Calculated properties

formula	symmetry	case	method	remark	result	experiment
antiferroelectric potassium cyanide	-	-	DD-PBE0	-	theoretical lowest direct band-gap energy E_dir 10.25 eV	-
FeCu2Ga4	I4/mmm, #139	-	r²SCAN	-	frequency of the lowest Γ-point optical mode (negative values denote imaginary frequencies) 74.09 cm-1	-
In4Ga3P3As4	R3m	+3% uniaxial strain along [0001], other dimensions held	GGA-PBEsol	-	strain-induced change in total energy 8.477 meV/atom; uniaxial normal stress (compression negative) 3.620 GPa	-
TaVB4	P6/mmm, #191	-	HSEsol+SOC	-	DOS within ~0.2 eV of E_F 0.314 states/eV per atom	-
Fe2SiGe	P4/mmm, #123	-	LDA	-	single-crystal elastic constant C13 148.1 GPa; single-crystal elastic constant C33 450.0 GPa; single-crystal elastic constant C44 66.22 GPa; Poisson's ratio (Voigt–Reuss–Hill average) 0.333; polycrystalline P-wave velocity 6.703 km/s; polycrystalline transverse sound velocity 3.354 km/s	-
SeICl	P1, #1	-	LDA	doubtful: it relaxed to a cell whose proportions differ from the given one's by over 8%	theoretical energy gap 0.72 eV	-
MoZn2Ga	P4/mmm, #123	-	PET-OMat-S (machine-learned potential)	-	K_0 123 GPa	-
Ti4ZrN4	I4/m, #87	-	GGA-PBEsol	-	frequency of the lowest Γ-point optical mode (negative values denote imaginary frequencies) 189.9 cm-1	-
Pb3SnSe4	R-3m, #166	-2% (0001) biaxial strain	LDA	-	atomic volume 26.2 Å³ per atom	-
Nb4CuGa	I422	-	MACE-MPA-0 (machine-learned potential)	-	atomic volume 16.8 Å³ per atom	-
TiSnTaSe6	P3m1, #156	-	HSE06+D3(BJ)	-	atomic volume 21.7 Å³ per atom	-
MgLaPt2P2	P-3m1, #164	-	vdW-DF-C09	-	theoretical energy gap 0.00 eV	-
In3GaB2P6	P3m1, #156	-	r2SCAN-L	-	theoretical energy gap 0.00 eV	-
Ca2AuN	R-3m, #166	-	GGA-PBEsol	without LO-TO splitting	highest Γ-point phonon frequency 408 cm-1	-
AgRhCuSi	F-43m, #216	-	LDA (VWN)	-	DOS within ~0.2 eV of E_F 0.469 states/eV per atom; average Fermi velocity 7.046 10⁵ m/s	-
Cu2Ga4As2Se3S	C2, #5	-	GW (G0W0@r2SCAN)	-	theoretical energy gap 0.53 eV	-
ZrRuNiZn	Pmmm	-	r²SCAN	-	electron-phonon interaction constant lambda 0.119; electron MFP at 300 K 22.20 nm	-
CoTe5	P2/m, #10	-	LDA	-	DOS within ~0.2 eV of E_F 0.625 states/eV per atom	-
ZrRu3B	Pm-3m, #221	-	HSE06	-	DOS within ~0.2 eV of E_F 0.279 states/eV per atom; Hill-averaged shear modulus G_H 171.8 GPa; aggregate Young's modulus Y (VRH) 424.0 GPa; single-crystal elastic constant C11 545.7 GPa; single-crystal elastic constant C12 126.2 GPa; single-crystal elastic constant C44 150.2 GPa	-
SrScZn4	Pmmm, #47	fixed CaScZn4 cell	GGA-PBEsol	-	DOS within ~0.2 eV of E_F 0.565 states/eV per atom	-
chalcopyrite CuInS2	I-42d	-	HSE12s	-	theoretical lowest direct band-gap energy E_dir 1.602 eV	band gap 1.53 eV (chalcopyrite, single crystal, 300 K, spectroscopic ellipsometry)
CaAuBi	P63mc, #186	fixed CaAuSb cell	GGA-PBEsol	without LO-TO splitting	highest Γ-point phonon frequency 215 cm-1	-
CaGa2SiPN3	Cm	-	OFR2	-	atomic volume 13.8 Å³ per atom	-
Cs2SeI4	I4/mmm, #139	-2.4% (001) biaxial strain	HSE06	-	theoretical energy gap 2.52 eV	-